Crystal  Symmetry  Case  Theory  Remark  Result  experiment
La₂InFeO₆  R3̄  -  WC+U  not the ground state  net magnetic moment 0.50 μB per atom  -
Cs3PS3  R3m  -0.75% uniaxial strain along [1-100]  r2SCAN  without LO-TO splitting  highest zone-center phonon frequency 447 cm⁻¹  -
Nb₃CrC₄  Pm3̄m  -  HSE06  doubtful  energy of mixing from NbC and CrC in the Fm-3m structure -12.73 meV/atom  -
NbNiCu₂  P4mm  -  LDA  -  density of states within about 0.2 eV of the Fermi level 0.520 states/eV per atom; mean Fermi velocity 4.656 10⁵ m/s  -
B3Al3P2Sb4  P3m1  -  MACE-MPA-0 (machine-learned potential)  doubtful: it relaxed to a cell whose proportions differ from the given one's by over 8%  formation energy 0.19 eV per atom  -
CuAu-ordered InGaP₂  P4̄m2  -1% [001] uniaxial strain  HSE06  -  computed smallest direct gap 1.831 eV  unstrained Ga0.5In0.5P (alloy, F-43m): band gap 1.9 eV (298 K, direct, disordered, lattice-matched to GaAs, spectroscopic ellipsometry)
BaCaNb2B8  Immm  -  BEEF-vdW  -  density of states within about 0.4 eV of the Fermi level 0.275 states/eV per atom  -
MnFe₂Ni  R3̄m  -  PBEsol  doubtful  elastic constant C12 136.4 GPa; elastic constant C13 85.72 GPa; elastic constant C33 470.3 GPa; elastic constant C44 112.3 GPa; largest spin moment on one atom 1.368 μB; Poisson's ratio (Hill average) 0.244  -
HfZrO₄  Cmmm  under biaxial strain of +1.5% in the (100) plane  r2SCAN-L  -  volume 13.0 Å³ per atom  -
TlPbI₃  R3̄  -  HSE06  -  formation energy -0.81 eV per atom  -
Ti₆SeO₅  P6̄2m  -  GFN1-xTB (tight binding)  -  volume 11.6 Å³ per atom  -
KAgF2  P63/mmc  +3% biaxial strain in the (11-20) plane, other dimensions held  PBEsol  -  energy relative to the unstrained cell 9.575 meV/atom; mean in-plane stress, positive in tension 2.948 GPa  -
CuAg₂Al  I4/mmm  -  PBEsol  -  volume 14.8 Å³ per atom  -
Hg₂SnSiP₄  I4̄  -  PBEsol  -  elastic Debye temperature 282.6 K  -
Sn₂C₃Si₃  Cmm2  -  HSE06  -  computed band gap 0.00 eV  -
Ba₂MoZnN  P4/mmm  -  HISS  doubtful; without LO-TO splitting  highest zone-center phonon frequency 465 cm⁻¹  -
Sr2ZnO3  Immm  -  PBEsol  -  formation energy -2.31 eV per atom  -
cubic Mn₃Ga  Fm3̄m  -  LDA  -  density of states within about 0.2 eV of the Fermi level 1.080 states/eV per atom; mean Fermi velocity 1.596 10⁵ m/s; largest spin moment on one atom 3.012 μB  Mn3Ga (I4/mmm): ordered moment 2 μB (powder, for Mn, neutron diffraction)
Sn₂Pb₉Si  P3m1  -  HSE06  -  density of states within about 0.4 eV of the Fermi level 0.194 states/eV per atom  -
PdAu3  Fmmm  -  TM  -  density of states within about 0.4 eV of the Fermi level 0.328 states/eV per atom  -
HfTa2Zr3N6  P-6m2  -  OFR2  -  volume 11.3 Å³ per atom  -
Sr₃Ca₅As₄  C2  +3.38% [010]/[001] shear strain  MACE-MPA-0+D3(BJ) (machine-learned potential)  -  energy relative to the unstrained cell 2.620 meV/atom; shear stress 0.865 GPa  -
Zr4AgAu3Zn4  Imm2  -  PBEsol  -  longitudinal speed of sound in a polycrystal 4.404 km/s; transverse speed of sound in a polycrystal 2.282 km/s; elastic Debye temperature 294.7 K  -
Sc₄Cu₄O₄SSe₃  P4mm  -  r2SCAN  -  formation energy -2.04 eV per atom  -